First-principles data

PET-MAD-S 1.6 (machine-learned potential) predicts that GeSi5C5Sn [P3m1] (remark: without LO-TO splitting) has a maximum zone-center phonon frequency (no LO-TO splitting) of 909 cm-1.
PBEsol predicts that W₂InGaO₈ [#44] (1.5 GPa) (remark: without LO-TO splitting) has a maximum zone-center phonon frequency (no LO-TO splitting) of 769 cm-1.
HSE12s predicts that NaLaHf₂O₆ [#146] (remark: without LO-TO splitting) has a maximum zone-center phonon frequency (no LO-TO splitting) of 834 cm-1.
PBEsol predicts that Sc₆YN₇ [#139] (remark: without LO-TO splitting) has a maximum zone-center phonon frequency (no LO-TO splitting) of 624 cm-1.
PBEsol predicts that CaLaPd [I4mm] (remark: without LO-TO splitting) has a maximum zone-center phonon frequency (no LO-TO splitting) of 174 cm-1.
PBEsol gives GeCu2O4 [C2/c] (remark: without LO-TO splitting) a maximum zone-center phonon frequency (no LO-TO splitting) of 728 cm-1.
PBEsol gives NiCuTe [#216] (-3% biaxial strain parallel to (001)) (remark: without LO-TO splitting) a maximum zone-center phonon frequency (no LO-TO splitting) of 237 cm-1.
r2SCAN+D3(BJ)-ATM gives LaLi2InO4 [P-3m1] (remark: without LO-TO splitting) a maximum zone-center phonon frequency (no LO-TO splitting) of 897 cm-1.
PBEsol gives KNaTl₂I₄ [#10] (remark: without LO-TO splitting) a maximum zone-center phonon frequency (no LO-TO splitting) of 126 cm-1.
PET-OMat-S (machine-learned potential) predicts that MgZrIrIn [#216] (+3% biaxial strain parallel to (001)) (remark: without LO-TO splitting) has a maximum zone-center phonon frequency (no LO-TO splitting) of 275 cm-1.
rev-vdW-DF2 gives La₃RuZn₂ [#123] (remark: without LO-TO splitting) a maximum zone-center phonon frequency (no LO-TO splitting) of 130 cm-1.
MACE-MPA-0 (machine-learned potential) gives Ti₂Pt₂Ni₂InAl [#115] (remark: without LO-TO splitting) a maximum zone-center phonon frequency (no LO-TO splitting) of 316 cm-1.
PET-MAD-S 1.6 (machine-learned potential) predicts that CaCo₂Si₂ [#139] ((001) biaxial strain, ε∥ = +2.4%, ε⊥ = 0) (remark: without LO-TO splitting) has a maximum zone-center phonon frequency (no LO-TO splitting) of 364 cm-1.
Experimentally, unstrained P (orthorhombic A17 black phosphorus, Cmce) has a highest zone-centre phonon of 467 cm⁻¹ (Raman). rVV10 predicts that orthorhombic black elemental phosphorus (-1.5% [100] uniaxial strain) (remark: without LO-TO splitting) has a maximum zone-center phonon frequency (no LO-TO splitting) of 461 cm-1.
HSE06 predicts that K₄H₂ClBr [#10] (+3% biaxial strain parallel to (001)) (remark: without LO-TO splitting) has a maximum zone-center phonon frequency (no LO-TO splitting) of 570 cm-1.
PBEsol predicts that ScPt₂Zn₃ [#191] (+0.5% biaxial strain parallel to (0001)) (remark: without LO-TO splitting) has a maximum zone-center phonon frequency (no LO-TO splitting) of 291 cm-1.